- Ga6Al2NP7 (Pm): DD-r²SCANH computed largest energy gap near the Fermi level 1.690 eV, computed highest occupied to lowest unoccupied eigenvalue gap 1.690 eV
- (100) La3InSn3 surface (C2/m), 11.4 Å thick film: r²SCAN+D3(BJ) electronic DOS in a window of about ±0.2 eV centered on the Fermi energy 0.741 states/eV per atom
- YRuSn3 (I4mm): SevenNet-l3i5 (machine-learned potential) (remark: doubtful: it relaxed to a cell whose proportions differ from the given one's by over 8%) E_form -0.30 eV atom⁻¹
- (100) LaCo2AsN surface (Cmcm), 7.5 Å thick film: HSEsol largest on-site spin moment 1.882 Bohr magnetons
- (11-20) Cu2Al3 surface (P-3m1), 8.2 Å thick film: r²SCAN+D4 surface formation energy 1.28 J/m^2
- pyrite-type GeN2: mBEEF computed largest energy gap near the Fermi level 2.822 eV, computed highest occupied to lowest unoccupied eigenvalue gap 2.822 eV
- nickel diselenide (NiSe2), neutral Vac_Se in a sheet, Se-rich environment, 36 atoms per supercell: PBEsol formation energy 0.88 eV
- TaMo3W2Al2 (I4mm): OFR2 electronic DOS in a window of about ±0.4 eV centered on the Fermi energy 0.906 states/eV per atom, formation energy referenced to the P4/mmm phases of Ta2WAl and Mo2WAl 24.62 meV atom⁻¹
- RuNi4Ga5 (P4/mmm): r²SCAN computed band gap Eg 0.00 eV
- Ga2Al3N5 (Imm2), Sn substituting for Al (site 2 of 2), 1 in 15: r²SCAN computed largest energy gap near the Fermi level 3.124 eV, computed highest occupied to lowest unoccupied eigenvalue gap 0.000 eV [expt.: Ga2Al3N5 (alloy, P63mc): band gap = 5.0 eV (film, 10 K, band-edge photoluminescence peak)]
- NiCu2O4 (Fddd), Pd substituting for Ni, 1 in 4: r²SCAN electronic DOS in a window of about ±0.4 eV centered on the Fermi energy 0.333 states/eV per atom, degree of spin polarisation around EF -58.96 %, total magnetization of the cell 7.997 Bohr magnetons, largest on-site spin moment 1.758 Bohr magnetons
- Cs2InBr5 (I4mm): PBEsol hole effective mass (harmonic mean over directions) 1.512 m_0, Hill shear modulus 3.51 GPa, Young's modulus E in the Hill approximation 9.42 GPa, elastic modulus C11 13.86 GPa, elastic modulus C12 7.00 GPa, elastic modulus C13 8.66 GPa